At the RPBE level, Ag2PtO2 in R-3m shows a theoretical band gap of 0.0 eV. At the rev-vdW-DF2 level, V4SeTe7 in No. 156 (keeping the Mo4SeTe7 lattice) shows a theoretical band gap of 0.0 eV. At the GGA-PBEsol level, HfSi5C5Sn in No. 156 (P = 5 GPa) shows a theoretical band gap of 0.0 eV. According to LDA, Fe3Co3PtNi5 in Pm has a theoretical band gap of 0.0 eV. At the optB88-vdW level, NbMo3 in No. 65 (uniaxial [010] strain of +2%) shows a theoretical band gap of 0.0 eV. Experiment gives ZnS (sphalerite, F-43m) a band gap of 3.6 eV. At the r²SCAN+D3(BJ) level, NaCl-type ZnS (remark: doubtful: the gap is so narrow that the bands may be crossed or inverted) shows a theoretical band gap of 0.1 eV. According to GGA-PBE, Ge2Sn in No. 156 (biaxially strained by -0.75% in the (0001) plane) has a theoretical band gap of 0.0 eV. According to AM05, FeCo2Pt in No. 25 (uniaxial [010] strain of +1.6%) has a theoretical band gap of 0.0 eV. According to HSE06@PBE, Sr2GeTe3 in No. 164 has a theoretical band gap of 1.4 eV. In experiments on PbS0.5Se0.5 (alloy, Fm-3m), the band gap is 0.33 eV (300 K). At the rVV10 level, Pb2SSe in No. 129 shows a theoretical band gap of 0.4 eV. At the HSE06@PBE level, Ga7Te10 in R32 shows a theoretical band gap of 1.6 eV. According to PBE0, InBN2 in No. 156 has a theoretical band gap of 2.2 eV. According to HSE06@PBE, NaAgB2S4 in No. 97 has a theoretical band gap of 2.6 eV. Experiment gives BiSCl (Pnma) at ambient pressure a band gap of 1.89 eV (experimental value quoted from Springer Materials). At the HSE06 level, demicheleite-(Cl) (BiSCl) (P = 1.5 GPa) shows a theoretical band gap of 2.5 eV. In experiments on InAs0.50Sb0.50 (alloy, zinc blende, F-43m), the band gap is 0.11 eV (film, 5 K, magneto-infrared transmission). According to LDA, In2AsSb in No. 115 ((100) biaxial strain, ε∥ = -2.25%, ε⊥ = 0) has a theoretical band gap of 0.0 eV. Experiment gives GeO2 (rutile, P42/mnm) a band gap of 4.6 eV. At the HSE06@PBE level, cristobalite-type GeO2 in No. 92 shows a theoretical band gap of 5.3 eV. According to HSE06@PBE, Al2PAs in R3m (+3% biaxial strain in the (0001) plane) has a theoretical band gap of 2.0 eV. Experiment gives GaN (P63mc) at ambient pressure a band gap of 3.39 eV (300 K). According to GGA-PBE, NaCl-type GaN (P = 10 GPa) has a theoretical band gap of 0.9 eV. When SiC (4H, P63mc) is measured, the band gap is 3.3 eV (indirect). At the mBJ level, 27R-SiC in No. 160 shows a theoretical band gap of 3.0 eV. At the PBE+D3(BJ) level, In6Ga2Se5S3 in Pm shows a theoretical band gap of 0.6 eV. When SrHfO3 (Pm-3m) is measured, the band gap is 6.1 eV (cubic perovskite). At the PW91 level, cubic SrHfO3 in Pm-3m shows a theoretical band gap of 3.8 eV. Experiment gives GaAl3N4 (alloy, P63mc) a band gap of 5.2 eV (film, doped, 295 K, photoluminescence). According to HSE06@PBE, GaAl3N4 in P3m1 has a theoretical band gap of 4.7 eV. At the HSE03 level, InMnO3 in No. 194 (magnetic ordering: ferromagnetic) shows a theoretical band gap of 0.0 eV. At the HSE06@PBE level, a two-dimensional crystal of MgCdCl4 (uniaxially strained in-plane by +2%, normal to a shortest lattice vector) shows a theoretical band gap of 5.8 eV.